Computed values

PET-OMAD-S (machine-learned potential) run on cubic F3Sb [Fm-3m] (remark: without LO-TO splitting) finished: highest zone-center phonon frequency = 353 cm⁻¹
WC run on AlB2-type VB2 [P6/mmm] (remark: without LO-TO splitting) finished: highest zone-center phonon frequency = 932 cm⁻¹
GGA-PBE run on B2 AlRu [Pm-3m], +1.5% biaxial strain in the (001) plane (remark: without LO-TO splitting) finished: highest zone-center phonon frequency = 302 cm⁻¹
GGA-PBE run on hexagonal CNTa2 [P-6m2] (remark: without LO-TO splitting) finished: highest zone-center phonon frequency = 668 cm⁻¹
RPBE run on hexagonal Br3CuPRb4 [P-6m2] (remark: without LO-TO splitting) finished: highest zone-center phonon frequency = 474 cm⁻¹
PET-OMat-S (machine-learned potential) run on cubic GeMg2 (remark: without LO-TO splitting) finished: highest zone-center phonon frequency = 249 cm⁻¹
PET-OMAD-S (machine-learned potential) run on orthorhombic SiTi [Cmmm], +2.4% biaxial strain in the (100) plane, other dimensions held (remark: without LO-TO splitting) finished: highest zone-center phonon frequency = 331 cm⁻¹
CHGNet 0.3.0 (machine-learned potential) run on rhombohedral O6Pt3Te [R3] (remark: doubtful: it relaxed to a cell whose proportions differ from the given one's by over 8%; without LO-TO splitting) finished: highest zone-center phonon frequency = 499 cm⁻¹
DFT-LDA run on tetragonal F4GaK [I-4m2] (remark: without LO-TO splitting) finished: highest zone-center phonon frequency = 624 cm⁻¹
GGA-PBEsol run on ilmenite-type GeMgO3 [R-3] (remark: without LO-TO splitting) finished: highest zone-center phonon frequency = 686 cm⁻¹ [experiment: highest zone-centre phonon 719 cm⁻¹ (powder, 293 K, Raman spectroscopy)]
PET-MAD-S 1.6 (machine-learned potential) run on ClScTe, two-dimensional structure (remark: without LO-TO splitting) finished: highest zone-center phonon frequency = 300 cm⁻¹
SevenNet-0 (machine-learned potential) run on orthorhombic OSeTa [Cmmm] (remark: without LO-TO splitting) finished: highest zone-center phonon frequency = 508 cm⁻¹
MACE-MPA-0 (machine-learned potential) run on rhombohedral LaNd [R-3m] (remark: without LO-TO splitting) finished: highest zone-center phonon frequency = 75 cm⁻¹
PET-OMat-S (machine-learned potential) run on orthorhombic SiZr [Cmmm] (remark: without LO-TO splitting) finished: highest zone-center phonon frequency = 339 cm⁻¹
GGA-PBEsol run on NiSi2 [Fm-3m] (remark: without LO-TO splitting) finished: highest zone-center phonon frequency = 330 cm⁻¹
PET-OMat-S (machine-learned potential) run on cubic ordered Mg0.75Zn0.25S [Pm-3m], on the lattice of Mg3ZnSe4 (remark: without LO-TO splitting) finished: highest zone-center phonon frequency = 215 cm⁻¹
GGA-PBE run on tetragonal GeHfO4 [P-4m2] (remark: without LO-TO splitting) finished: highest zone-center phonon frequency = 708 cm⁻¹
GGA-PBEsol run on Cs2PdF6 [Fm-3m] (remark: without LO-TO splitting) finished: highest zone-center phonon frequency = 586 cm⁻¹
GGA-PBEsol run on CsCl-type BrCs [Pm-3m], -2.4% biaxial strain in the (110) plane (remark: without LO-TO splitting) finished: highest zone-center phonon frequency = 86 cm⁻¹ [experiment: unstrained BrCs (Pm-3m): highest zone-centre phonon 76.39 cm⁻¹ (measured phonon dispersion)]
PET-MAD-S 1.6 (machine-learned potential) run on trigonal ordered Ta0.5Nb0.5N [P3m1] (remark: without LO-TO splitting) finished: highest zone-center phonon frequency = 703 cm⁻¹
GGA-PBE run on SnGe [Pmma], +1.5% shear strain between [100] and [010] (remark: without LO-TO splitting) finished: highest zone-center phonon frequency = 219 cm⁻¹
r²SCAN run on cubic N4Sc3Ti [Pm-3m] (remark: without LO-TO splitting) finished: highest zone-center phonon frequency = 578 cm⁻¹
GGA-PBEsol run on rhombohedral GaLi2Ni3 [R-3m] (remark: without LO-TO splitting) finished: highest zone-center phonon frequency = 367 cm⁻¹
GGA-PBEsol run on cubic GePb [F-43m] (remark: without LO-TO splitting) finished: highest zone-center phonon frequency = 179 cm⁻¹
PET-OMAD-S (machine-learned potential) run on L12 Au3Cu, -1% uniaxial strain along [001] (remark: without LO-TO splitting) finished: highest zone-center phonon frequency = 166 cm⁻¹
GGA-PBEsol run on tetragonal ordered CdS0.5Se0.5 [P4/mmm] (remark: without LO-TO splitting) finished: highest zone-center phonon frequency = 202 cm⁻¹
MACE-MPA-0 (machine-learned potential) run on cubic Cu3MgO4 [P-43m] (remark: without LO-TO splitting) finished: highest zone-center phonon frequency = 455 cm⁻¹
RPBE run on trigonal MgN2Sn [P3m1], at 16 GPa (remark: without LO-TO splitting) finished: highest zone-center phonon frequency = 687 cm⁻¹
MACE-MPA-0 (machine-learned potential) run on monoclinic ordered NiGe0.25Si0.75 [Pm] (remark: without LO-TO splitting) finished: highest zone-center phonon frequency = 360 cm⁻¹
r²SCAN run on hexagonal As2CCa2Sc2 [P-6m2], +2.4% uniaxial strain along [0001] (remark: without LO-TO splitting) finished: highest zone-center phonon frequency = 391 cm⁻¹
GFN1-xTB (tight binding) run on rhombohedral ordered AlP0.2As0.8 [R3m] (remark: without LO-TO splitting) finished: highest zone-center phonon frequency = 418 cm⁻¹
GGA-PBEsol run on trigonal Bi2Pt3 [P-3m1] (remark: without LO-TO splitting) finished: highest zone-center phonon frequency = 159 cm⁻¹